Calculated properties

With HISS, we obtain for the (100) face of GaAl2As3 in No. 31 (10.0 Å thick film) a calculated minimum direct energy gap of 2.016 eV.
Calculations on Cu2CdSiS4 in I-42m with DFT-PBEsol yield a calculated minimum direct energy gap of 1.042 eV. Experimentally, Cu2CdSiS4 (orthorhombic, Pmn21) has a band gap of 2.45 eV.
Calculations on the (001) face of Pb4SSe2Te in No. 12 (14.2 Å thick film) with DFT-PBEsol yield a calculated minimum direct energy gap of 1.029 eV.
With HISS, we obtain for the (010) surface of Cs2AgCl7 in I4/mmm (3.8 Å film) a calculated minimum direct energy gap of 2.113 eV.
With HSE12, we obtain for a nanosheet of Sb2SeTe2 in No. 10 (1L nanosheet) a calculated minimum direct energy gap of 1.297 eV. Experimentally, bulk Sb2SeTe2 (alloy, R-3m) has a band gap of 0.42 eV (98 K, FTIR).
Calculations on the (11-20) surface of AgCuF6 in R-3 (7.9 Å film) with HISS yield a calculated minimum direct energy gap of 2.204 eV and a largest on-site spin moment of 0.110 μB.
With DFT-HSE06, we obtain for the (110) face of Ta2SnO6 in No. 12 (10.6 Å thick film) (remark: doubtful: the cells may differ in a second way, such as a distortion that only some of them made, so their differences needn't come from the stated change) a calculated minimum direct energy gap of 3.824 eV.
Calculations on the (010) face of CuAlSTe in No. 9 (11.9 Å thick film) with DFT-PBEsol yield a calculated minimum direct energy gap of 1.110 eV.
Calculations on the (11-20) face of LaSF (lanthanum fluoride sulfide) in No. 187 (4.1 Å thick film) with HSE12s yield a calculated minimum direct energy gap of 2.640 eV. When bulk LaSF (P4/nmm) is measured, the optical gap is 2.8 eV (at an unstated temperature).
With HSE03, we obtain for the (010) face of In2GaAlS6 in No. 15 (7.8 Å thick film) a calculated minimum direct energy gap of 1.763 eV.
With DFT-HSE06, we obtain for the (100) face of Cs2CuBrCl6 in No. 139 (15.0 Å thick film) a calculated minimum direct energy gap of 1.588 eV.
Calculations on the (11-20) surface of K4ZnSb2 in R-3m (11.9 Å film) with HSE12 yield a calculated minimum direct energy gap of 1.346 eV.
With DFT-HSE06, we obtain for the (001) surface of PbO2 in C2/m (8.4 Å film) a calculated minimum direct energy gap of 1.272 eV.
Calculations on a sheet of ZrSn2S5Se in Cm (1 layer) with HISS yield a calculated minimum direct energy gap of 2.183 eV and a directional harmonic mean hole mass ⟨1/mh*⟩⁻¹ of 0.314 m0.
Calculations on a nanosheet of GaAlS3 in No. 36 (2L) with HSE06+D3 yield a calculated minimum direct energy gap of 3.978 eV and a directional harmonic mean hole mass ⟨1/mh*⟩⁻¹ of 1.717 m0.
With DFT-HSE06, we obtain for the (100) face of Ba2CdAsBi in No. 36 (9.4 Å thick film) a calculated minimum direct energy gap of 0.745 eV.
Calculations on the (11-20) face of Ga4AlAs4Sb in No. 160 (6.1 Å thick film) with optPBE-vdW yield a calculated minimum direct energy gap of 0.421 eV.
Calculations on the (11-20) face of Ga3AlN4 in No. 160 (4.7 Å thick film) with optB88-vdW yield a calculated minimum direct energy gap of 1.305 eV. Measurements on Ga3AlN4 (alloy, P63mc) find a band gap of 3.95 eV (film, 106 nm, 300 K, spectroscopic ellipsometry).
Calculations on the (110) face of CuGe3As4 in No. 31 (10.4 Å thick film) with DFT-HSE06 yield a calculated minimum direct energy gap of 0.715 eV.
Calculations on the (11-20) face of ScBN2 in No. 156 (6.1 Å thick film) with DFT-HSE06 yield a calculated minimum direct energy gap of 1.939 eV.
Calculations on the (100) face of Cs3ReO4 in No. 121 (16.8 Å thick film) with DFT-HSE06 yield a calculated minimum direct energy gap of 2.048 eV.
With DFT-r2SCAN, we obtain for the (11-20) surface of RbLaS2 in R-3m (4.3 Å film) a calculated minimum direct energy gap of 3.377 eV.
With TASK, we obtain for the (010) face of SrSnS2 in No. 8 (8.8 Å thick film) a calculated minimum direct energy gap of 1.709 eV.
Calculations on MgOsO4 in Cmmm with MS-B86bl yield a calculated minimum direct energy gap of 0.281 eV.
With DFT-HSE06, we obtain for the (11-20) surface of HgBiAs in P3m1 (8.2 Å film) a calculated minimum direct energy gap of 1.118 eV.
With HISS, we obtain for the (001) face of KMnO4 (potassium manganate(VII)) in No. 62 (3.7 Å thick film) a calculated minimum direct energy gap of 4.351 eV.
Calculations on a sheet of Mo2S3Te in P2/m (2 layers) with r2SCAN+D3(BJ)+SOC yield a calculated minimum direct energy gap of 1.511 eV.
With optB88-vdW, we obtain for Hf2Pt3S7Se3 in Cm a calculated minimum direct energy gap of 0.784 eV.
Calculations on KCuCl2 in No. 166 with HISS yield a calculated minimum direct energy gap of 5.855 eV.
Calculations on Ca2AsI in No. 166 with DFT-HSE06 yield a calculated minimum direct energy gap of 2.647 eV.
With DFT-HSE06, we obtain for the (100) surface of TiSiC2 in P-4m2 (11.1 Å film) a calculated minimum direct energy gap of 1.237 eV.
With GAM, we obtain for ZnO in R3m a calculated minimum direct energy gap of 1.289 eV. As measured, ZnO (P63mc) has a band gap of 3.4 eV (298 K).